{"formula": "fluorite-type SrCl2", "sg": "Fm-3m", "xc": "optB88-vdW", "remark": "without LO-TO splitting", "highest Γ-point phonon frequency [cm^-1]": 186}
{"formula": "CrK2O4", "sg": "Pnma", "xc": "RPBE", "remark": "it relaxed far from the starting structure; without LO-TO splitting", "highest Γ-point phonon frequency [cm^-1]": 912}
{"formula": "2H-WSe2", "sg": "P63/mmc", "lab value": "highest zone-centre phonon = 310 cm⁻¹ (resonant Raman scattering)", "xc": "LAK", "remark": "without LO-TO splitting", "highest Γ-point phonon frequency [cm^-1]": 305}
{"formula": "Nb3Br8", "sg": "R-3m", "lab value": "highest zone-centre phonon = 310 cm⁻¹ (300 K, polarized Raman scattering)", "xc": "revPBE", "remark": "it relaxed far from the starting structure; without LO-TO splitting", "highest Γ-point phonon frequency [cm^-1]": 289}
{"formula": "inverse spinel Fe2NiO4", "sg": "Imma", "lab value": "Fe2NiO4 (alloy, Fd-3m): highest zone-centre phonon = 705 cm⁻¹ (295 K, polarized Raman)", "xc": "PET-OMat, harmonic, on a structure that the potential relaxed and DFT didn't", "remark": "without LO-TO splitting", "highest Γ-point phonon frequency [cm^-1]": 674}
{"formula": "B1 RbCl", "lab value": "RbCl (Fm-3m): highest zone-centre phonon = 118 cm⁻¹ (film, far-infrared transmission)", "xc": "PET-OMat, harmonic, on a structure that the potential relaxed and DFT didn't", "remark": "without LO-TO splitting", "highest Γ-point phonon frequency [cm^-1]": 101}
{"formula": "rock-salt NaCl", "lab value": "NaCl (Fm-3m): highest zone-centre phonon = 164 cm⁻¹ (film, far-infrared transmission)", "xc": "rVV10", "remark": "without LO-TO splitting", "highest Γ-point phonon frequency [cm^-1]": 176}
{"formula": "zinc-blende AlSb", "lab value": "highest zone-centre phonon = 319 cm⁻¹ (infrared reststrahlen reflectivity)", "xc": "DFT-PBE", "remark": "without LO-TO splitting", "highest Γ-point phonon frequency [cm^-1]": 304}